Simulation summary

| crystal | symmetry | theory | result | measured |
|---|---|---|---|---|
| Ba3CdN2O | P4/mmm | r2SCAN | density 5.817 g/cm3; mean NN distance 2.375 angstrom; a-axis lattice constant 4.116 angstrom; c lattice constant 9.577 angstrom; ⟨dNN⟩ (Cd site, 2-fold coordination) 2.053 angstrom | - |
| TiW2Ru | Immm | r2SCAN | density 14.06 g/cm3; mean NN distance 2.677 angstrom; a-axis lattice constant 3.115 angstrom; b 4.355 angstrom; c lattice constant 8.993 angstrom; ⟨dNN⟩ (W site, 14-fold coordination) 2.886 angstrom | - |
| ZrNbAl6 | C2/m | r2SCAN | density 4.332 g/cm3; mean NN distance 2.729 angstrom; a-axis lattice constant 9.613 angstrom; b 3.881 angstrom; c lattice constant 7.775 angstrom; lattice angle β of the conventional cell 113.9 deg | - |
| HfAsN | P4/nmm | r2SCAN | density 8.913 g/cm3; mean NN distance 2.322 angstrom; a-axis lattice constant 3.862 angstrom; c lattice constant 6.681 angstrom; ⟨dNN⟩ (N site, 8-fold coordination) 2.425 angstrom | - |
| cesium hexafluoroplatinate(IV) (Cs2PtF6) | Fm-3m | HSE06 | density 4.950 g/cm3; mean NN distance 2.236 angstrom; a-axis lattice constant 9.171 angstrom; average distance from the F site to its first coordination shell 1.943 angstrom | a = 9.055 Å (X-ray powder diffraction) |
| TaZrMo2P4 | Amm2 | r2SCAN | density 7.745 g/cm3; mean NN distance 2.484 angstrom; a-axis lattice constant 3.311 angstrom; b 6.567 angstrom; c lattice constant 11.59 angstrom; ⟨dNN⟩ (Zr site, 6-fold coordination) 2.599 angstrom | - |
| KNaAu2Te2 | Amm2 | r2SCAN | density 5.925 g/cm3; mean NN distance 2.811 angstrom; a-axis lattice constant 7.106 angstrom; b 6.605 angstrom; c lattice constant 8.494 angstrom; ⟨dNN⟩ (Te site, 2-fold coordination) 2.601 angstrom | - |
| TaMo5 | Cmmm | r2SCAN | density 11.44 g/cm3; mean NN distance 2.726 angstrom; a-axis lattice constant 3.176 angstrom; b 13.46 angstrom; c lattice constant 4.487 angstrom; ⟨dNN⟩ (Ta site, 8-fold coordination) 2.765 angstrom | - |
| Li3Ag3In2Al4Se12 | I-4 | HSE06 | density 4.504 g/cm3; mean NN distance 2.468 angstrom; a-axis lattice constant 5.983 angstrom; c lattice constant 33.56 angstrom; mean bond length at the Ag site for 4-fold coordination 2.674 angstrom; mean bond length at the Li site for 4-fold coordination 2.558 angstrom | - |
| rocksalt zinc oxide | - | PBEsol | density 6.923 g/cm3; mean NN distance 2.137 angstrom; a-axis lattice constant 4.274 angstrom; d_min(Zn–any atom) 2.137 angstrom | density = 6.91 g/cm³ (rock salt), a = 4.28 Å (powder, energy-dispersive synchrotron X-ray diffraction) |
| RbNa2P | Fm-3m | HSE06 | density 2.715 g/cm3; mean NN distance 3.184 angstrom; a-axis lattice constant 7.352 angstrom; ⟨dNN⟩ (Na site, 8-fold coordination) 3.184 angstrom | - |
| Cd4SbAsI2 | I-4 | HSE06 | density 5.125 g/cm3; mean NN distance 2.734 angstrom; a-axis lattice constant 6.602 angstrom; c lattice constant 13.38 angstrom; mean bond length at the As site for 4-fold coordination 2.575 angstrom; mean bond length at the Sb site for 4-fold coordination 2.735 angstrom | - |